hexagonal WPI (P6_3mc) by PBE+D3(BJ) -> compression modulus 76 GPa
monoclinic NiCu4 (C2/m), (100) surface, slab thickness = 7.1 Å by r²SCAN -> density of states within about 0.2 eV of the Fermi energy 0.486 states/eV per atom
NaCl-type BaO, (110) surface, slab thickness = 9.8 Å by GGA-PBE (remark: doubtful: it includes the strain energy of another functional's geometry) -> γ_surf 0.79 J/m²
GaTe (R3m), sheet, 3 layers by HSE06@PBE -> calculated band gap 1.27 eV; vs measured: GaTe (C2/m): band gap 1.67 eV (nanostructure, 4 layers, room-temperature photoluminescence peak)
A-type La2O3, N(O) (4-fold site), 1/18 substitution by MACE-MPA-0+D3(BJ) (machine-learned potential) -> substitution energy E_sub 4.67 eV
monoclinic ordered AlTa0.5Nb0.5O4 (Cm), neutral V(O) (site 8 of 8), simulation box of 36 atoms by GGA-PBEsol -> mean outward NN displacement Δr around the defect 0.022 Å, greatest distance moved by any host atom 0.068 Å
trigonal ordered W0.5Mo0.5S0.5Se1.5 (P3m1), neutral S(W), 24-site supercell, all Δμ = 0 relative to the elemental phases by r2SCAN+D3(BJ) -> formation energy E_f 4.96 eV
orthorhombic Au3TaS2Te2 (Cmm2), Br(S), 1 in every 8, with -0.8% equibiaxial strain parallel to (010) in the ordered crystal's frame by LDA (remark: doubtful: the moment doesn't fit the electron count, so bands are partly filled on this k-mesh) -> total spin moment per cell 0.600 Bohr magnetons, largest single-site spin moment (m_max) 0.147 Bohr magnetons
matlockite-type BiOCl, atomically thin sheet, 2 ML by HSE06@PBE -> calculated band gap 3.67 eV; vs measured: bulk BiOCl (P4/nmm): band gap 3.19 eV (indirect)
monoclinic ordered PbS0.5Se0.25Te0.25 (C2/m), (100) surface, slab thickness = 14.1 Å by GGA-PBEsol -> ionization potential (IP) 5.35 eV
monoclinic ordered Sc0.5In0.25Ga0.25N (P2_1/m), (010) surface, slab thickness = 6.3 Å by GGA-PBEsol -> avg. NN distance r_NN 2.009 Å, height difference between the highest and lowest nuclei in the film 5.212 Å, separation of the closest pair of atoms 1.881 Å
demicheleite-(I) (BiSI) (Pnma), (010) surface, slab thickness = 4.2 Å by GGA-PBE -> ionization potential (IP) 6.11 eV; vs measured: BiSI (Pnma): ionisation energy 6.1 eV (approximate, BiOI contamination on sample surface)
4H-PbI2 (P6_3mc), atomically thin sheet, 2 ML by PBEsol+D3(BJ) -> CBM depth below vacuum 3.70 eV
orthorhombic YScSi3N4O3 (Cmm2) by GGA-PBEsol -> volume 11.3 Å^3/atom
trigonal ordered Cd0.5Zn0.5Te (P3m1), (11-20) surface, slab thickness = 6.6 Å by HSE -> ionization potential (IP) 5.95 eV
t-ZrO2, (100) surface, slab thickness = 9.0 Å by GGA-PBE -> ionization potential (IP) 5.10 eV
tetragonal CoNiSi4 (P4/mmm), Al(Si), -1% (001) epitaxial strain, dopant fraction 1/16 by optB88-vdW (remark: doubtful: it includes the strain energy of another functional's geometry) -> substitution energy E_sub -0.43 eV
CaMg2Sb2 (P-3m1), (0001) surface, 14.9 Å film by r²SCAN -> ionization potential (IP) 4.02 eV
MgO (Fm-3m), (110) surface, 7.4 Å film by GGA-PBEsol -> ionization potential (IP) 4.64 eV; vs measured: MgO (Fm-3m): ionisation energy 6.7 eV (MIES)
hexagonal ordered FeSn0.5Si0.5 (P-6m2) by GGA-PBE -> calculated band gap 0.00 eV
cubic MgCd2Pr (Fm-3m) by MACE-MPA-0 (machine-learned potential) -> ν_H 0.286, longitudinal sound velocity v_l (polycrystalline) 3.455 km s⁻¹, polycrystalline shear wave velocity 1.893 km s⁻¹, elastic Debye temperature θ_D 214.8 K
SnSi7 (P-43m), Ga substituting for Sn, 1 in 4 by GGA-PBE -> lattice parameter along the a axis 5.583 Å, doped-site bond distance d_avg, averaged over the 4 nearest neighbours 2.393 Å, lattice volume change on a per-atom basis -1.484 %
monoclinic IrPtPd2Si4 (Pm) by LDA -> density of states within about 0.4 eV of the Fermi energy 0.236 states/eV per atom
alpha-quartz BeF2, Li(Be), 16.7% Li doping by GGA-PBE -> total spin moment per cell 1 Bohr magnetons, largest single-site spin moment (m_max) 0.208 Bohr magnetons